Calculated properties

Task: estimate the PET-MAD-S 1.6 (machine-learned potential) result for L12 Pt₃Sn.
Answer: longitudinal speed of sound in a polycrystal 3.666 km/s, transverse speed of sound in a polycrystal 1.643 km/s and elastic Debye temperature 218.0 K

Task: estimate the MACE-MPA-0 (machine-learned potential) result for NbN (space group Fm-3m).
Answer: longitudinal speed of sound in a polycrystal 7.220 km/s, transverse speed of sound in a polycrystal 2.813 km/s and elastic Debye temperature 426.6 K
As measured, it has a Debye temperature of 363 K (calorimetric, heat capacity). As measured, NbN (hexagonal epsilon-NbN, P63/mmc) has a longitudinal speed of sound of 8.77 km/s (ceramic, 300 K, ultrasonic interferometry) and a transverse speed of sound of 4.91 km/s (ceramic, 300 K, ultrasonic interferometry).

Q: What does PBEsol+D3(BJ) give for Hg4SeS3 (space group P-43m) (remark: doubtful)?
A: The longitudinal speed of sound in a polycrystal is 3.166 km/s, the transverse speed of sound in a polycrystal is 1.240 km/s and the elastic Debye temperature is 141.9 K.

Task: estimate the SevenNet-l3i5 (machine-learned potential) result for Ba2TiNbO6 (space group Fm-3m).
Answer: longitudinal speed of sound in a polycrystal 6.500 km/s, transverse speed of sound in a polycrystal 3.614 km/s and elastic Debye temperature 500.3 K

Task: estimate the SevenNet-0 (machine-learned potential) result for PdSe2 (space group Pa-3).
Answer: longitudinal speed of sound in a polycrystal 3.329 km/s, transverse speed of sound in a polycrystal 0.866 km/s and elastic Debye temperature 107.9 K

Q: What does DFT (PBEsol) give for L12 SnPd₃ (space group Pm3̄m)?
A: The longitudinal speed of sound in a polycrystal is 4.811 km/s, the transverse speed of sound in a polycrystal is 2.397 km/s and the elastic Debye temperature is 319.8 K.

Q: What does DFT (PBEsol) give for CsSnI3 (space group Pm-3m) (on the lattice of CsSnBr3)?
A: The longitudinal speed of sound in a polycrystal is 3.232 km/s, the transverse speed of sound in a polycrystal is 1.530 km/s and the elastic Debye temperature is 151.7 K.

Task: estimate the PET-OMat-S (machine-learned potential) result for face-centered cubic Ru.
Answer: longitudinal speed of sound in a polycrystal 6.502 km/s, transverse speed of sound in a polycrystal 3.688 km/s and elastic Debye temperature 508.6 K
Experimentally, Ru (P63/mmc) has a longitudinal speed of sound of 6728 m/s (polycrystal, 293 K) and a transverse speed of sound of 3668 m/s, or 3.668 km/s (polycrystal, 293 K). Experimentally, Ru (hexagonal, P63/mmc) has a Debye temperature of 600 K.

Q: What does DFT (PBE) give for cubic Sc₃BSn (space group Pm3̄m)?
A: The longitudinal speed of sound in a polycrystal is 6.350 km/s, the transverse speed of sound in a polycrystal is 3.980 km/s and the elastic Debye temperature is 479.1 K.

Task: estimate the EAM (force field) result for fcc Ti.
Answer: longitudinal speed of sound in a polycrystal 5.699 km/s, transverse speed of sound in a polycrystal 2.771 km/s and elastic Debye temperature 354.2 K
Experimentally, Ti (P63/mmc) has a longitudinal speed of sound of 6.1 km/s (298 K) and a transverse speed of sound of 3.12 km/s (at room temperature). Experimentally, Ti (hcp, P63/mmc) has a Debye temperature of 420 K (determined near 4 K).

Q: What does PET-OMAD-S (machine-learned potential) give for auricupride (AuCu₃) (at the lattice parameters of PdCu₃)?
A: The longitudinal speed of sound in a polycrystal is 4.647 km/s, the transverse speed of sound in a polycrystal is 2.171 km/s and the elastic Debye temperature is 316.0 K.
Measurements on unstrained AuCu3 (ordered L1_2, Pm-3m) find a Debye temperature of 285 K (calorimetric).

Task: estimate the MACE-MPA-0 (machine-learned potential) result for cubic NbRuSi (space group F4̄3m).
Answer: longitudinal speed of sound in a polycrystal 7.171 km/s, transverse speed of sound in a polycrystal 3.519 km/s and elastic Debye temperature 451.1 K

Task: estimate the DFT (PBEsol) result for HgTe (space group F-43m) (on the lattice of CdTe) (remark: doubtful).
Answer: longitudinal speed of sound in a polycrystal 2.825 km/s, transverse speed of sound in a polycrystal 1.283 km/s and elastic Debye temperature 133.1 K
When unstrained HgTe (F-43m) is measured, the longitudinal speed of sound is 2.76 km/s (298 K). When unstrained HgTe (zincblende, F-43m) is measured, the Debye temperature is 143 K (T → 0 limit, from elastic constants, ultrasonic pulse superposition).

Q: What does DFT (PBEsol) give for cubic SrSnO₃?
A: The longitudinal speed of sound in a polycrystal is 6.686 km/s, the transverse speed of sound in a polycrystal is 3.861 km/s and the elastic Debye temperature is 536.6 K.

Task: estimate the PET-OMat-S (machine-learned potential) result for cubic K₂ReBr₆ (space group Fm3̄m) (remark: not the ground state).
Answer: longitudinal speed of sound in a polycrystal 2.072 km/s, transverse speed of sound in a polycrystal 1.067 km/s and elastic Debye temperature 110.2 K

Task: estimate the MACE-MPA-0+D3(BJ) (machine-learned potential) result for Cs2PtI6 (space group Fm-3m).
Answer: longitudinal speed of sound in a polycrystal 1.885 km/s, transverse speed of sound in a polycrystal 1.036 km/s and elastic Debye temperature 99.21 K

Q: What does DFT (PBE) give for cubic ZnHg₃Se₄ (space group P4̄3m)?
A: The longitudinal speed of sound in a polycrystal is 3.077 km/s, the transverse speed of sound in a polycrystal is 1.504 km/s and the elastic Debye temperature is 163.9 K.

Task: estimate the PET-MAD-S 1.6 (machine-learned potential) result for cubic Sr₃GeSe₄ (space group Pm3̄m).
Answer: longitudinal speed of sound in a polycrystal 4.381 km/s, transverse speed of sound in a polycrystal 2.572 km/s and elastic Debye temperature 276.0 K

Q: What does DFT (PBEsol) give for cubic Ga₄SbAs₃ (space group P4̄3m)?
A: The longitudinal speed of sound in a polycrystal is 4.591 km/s, the transverse speed of sound in a polycrystal is 2.655 km/s and the elastic Debye temperature is 303.6 K.

Task: estimate the MACE-MPA-0 (machine-learned potential) result for cubic Ti₄MgZnS₈ (space group F4̄3m).
Answer: longitudinal speed of sound in a polycrystal 6.055 km/s, transverse speed of sound in a polycrystal 2.874 km/s and elastic Debye temperature 360.0 K

Q: What does PET-OMat-S+D3(BJ) (machine-learned potential) give for NaCl-type BaSe?
A: The longitudinal speed of sound in a polycrystal is 3.681 km/s, the transverse speed of sound in a polycrystal is 2.093 km/s and the elastic Debye temperature is 209.6 K.

Task: estimate the DFT (PBEsol) result for ZrNi3 (space group Pm-3m).
Answer: longitudinal speed of sound in a polycrystal 5.722 km/s, transverse speed of sound in a polycrystal 2.864 km/s and elastic Debye temperature 410.8 K

Q: What does r2SCAN meta-GGA give for rock-salt GeSe (space group Fm-3m)?
A: The longitudinal speed of sound in a polycrystal is 4.754 km/s, the transverse speed of sound in a polycrystal is 2.938 km/s and the elastic Debye temperature is 343.6 K.

Q: What does r2SCAN meta-GGA give for orthorhombic GeSi₁₁ (space group Pmm2)?
A: The longitudinal speed of sound in a polycrystal is 8.449 km/s, the transverse speed of sound in a polycrystal is 5.106 km/s and the elastic Debye temperature is 614.7 K.

Q: What does PET-OMat-S (machine-learned potential) give for ScSi3 (space group Pm-3m) (on the lattice of ScGa3)?
A: The longitudinal speed of sound in a polycrystal is 5.647 km/s, the transverse speed of sound in a polycrystal is 2.478 km/s and the elastic Debye temperature is 320.7 K.

Task: estimate the PET-OMAD-S (machine-learned potential) result for cubic RbH (space group Fm3̄m) (at the lattice parameters of CsH).
Answer: longitudinal speed of sound in a polycrystal 2.538 km/s, transverse speed of sound in a polycrystal 1.702 km/s and elastic Debye temperature 177.0 K

Q: What does PET-OMAD-S (machine-learned potential) give for cubic AuAg₃ (space group Pm3̄m) (at the lattice parameters of AuZn₃)?
A: The longitudinal speed of sound in a polycrystal is 4.853 km/s, the transverse speed of sound in a polycrystal is 2.241 km/s and the elastic Debye temperature is 308.1 K.

Task: estimate the DFT (PBE) result for half-Heusler YPtBi.
Answer: longitudinal speed of sound in a polycrystal 3.655 km/s, transverse speed of sound in a polycrystal 1.953 km/s and elastic Debye temperature 220.5 K
When YPtBi (F-43m) is measured, the Debye temperature is 222 K (single crystal, calorimetric, relaxation calorimetry).

Task: estimate the DFT (PBEsol) result for trigonal AlAgCu₂ (space group P3̄m1).
Answer: longitudinal speed of sound in a polycrystal 4.886 km/s, transverse speed of sound in a polycrystal 2.368 km/s and elastic Debye temperature 330.9 K

Task: estimate the MACE-MPA-0 (machine-learned potential) result for cubic Lu₂Si₂O₇ (space group Fd3̄m).
Answer: longitudinal speed of sound in a polycrystal 6.967 km/s, transverse speed of sound in a polycrystal 3.892 km/s and elastic Debye temperature 601.0 K

Q: What does DFT (PBEsol) give for 2H-SiGe?
A: The longitudinal speed of sound in a polycrystal is 6.323 km/s, the transverse speed of sound in a polycrystal is 3.806 km/s and the elastic Debye temperature is 452.8 K.

Q: What does DFT (PBEsol) give for zinc-blende MgSe (space group F-43m) (remark: doubtful)?
A: The longitudinal speed of sound in a polycrystal is 4.551 km/s, the transverse speed of sound in a polycrystal is 2.136 km/s and the elastic Debye temperature is 241.2 K.